Computed values

trigonal Se (P3221) by r²SCAN+D3(BJ) → ρ 4.856 g/cm³, mean nearest-neighbour distance 2.384 Å, unit-cell parameter a 4.316 Å, c lattice constant 5.022 Å, shortest Se–X distance (X any atom) 2.384 Å; vs measured: density 4.79 g/cm³ (α, blue, hexagonal, 293 K), a = 4.368, c = 4.958 Å (trigonal chain structure, x-ray diffraction)
PtSi (Pm3̄m) by r2SCAN meta-GGA → ρ 12.97 g/cm³, mean nearest-neighbour distance 2.647 Å, unit-cell parameter a 3.057 Å, shortest Pt–X distance (X any atom) 2.647 Å; vs measured: PtSi (orthorhombic, Pnma): density 12.4 g/cm³ (298 K)
HfTaO₄ (P2₁/c) by DFT (PBE) → ρ 9.459 g/cm³, mean nearest-neighbour distance 2.052 Å, unit-cell parameter a 5.782 Å, unit-cell parameter b 4.850 Å, c lattice constant 5.833 Å, conventional unit cell angle β 114.6 degrees
La4InSnPb4 (P4/m) by DFT (PBE) → ρ 8.267 g/cm³, mean nearest-neighbour distance 3.187 Å, unit-cell parameter a 8.299 Å, c lattice constant 4.719 Å, mean radius of the first coordination shell around the lead site 3.061 Å